Computed values

According to DFT-r2SCAN, HgTe (F-43m) (-2% biaxial strain in the (110) plane) has an atomic volume of 34.8 Å³/atom. When unstrained HgTe (F-43m) is measured, the volume is 33.50 Å³/atom (diffraction).
According to DFT-HSE06, monoclinic Ca₅B₃O₉F (Cm, No. 8) (+2.25% [100]/[010] shear strain) has a calculated minimum direct energy gap of 6.020 eV and an optical transition energy (median) of 12.40 eV.
At the SevenNet-0 (machine-learned potential) level, tetragonal Zr₃NbFe₂ (P4/mmm, No. 123) shows a lowest optical phonon frequency at Γ (imaginary shown as negative) of 54.39 1/cm.
At the PET-MAD-S 1.6 (machine-learned potential) level, tetragonal TiW₂Cu (P4mm, No. 99) shows a formation energy of 0.07 eV/atom.
At the DFT-PBEsol level, Ti5Cr3C2N2 (C2) shows a formation energy of -0.77 eV/atom.
According to DFT-PBEsol, tetragonal SmSnO (P4/nmm, No. 129) (at the lattice parameters of LuSnO) has a total magnetic moment per atom of 1.72 μB/atom.
According to DFT (LDA), tetragonal V₅Cr₄ (I4/mmm, No. 139) has a calculated bandgap energy of 0.00 eV.
At the DFT-r2SCAN level, hexagonal SnSe (P6₃mc, No. 186) shows a calculated minimum direct energy gap of 0.991 eV. In the lab, SnSe (orthorhombic (GeS-type, Pnma)) shows a smallest direct gap of 1.07 eV (single crystal, 20 K, photoreflectance).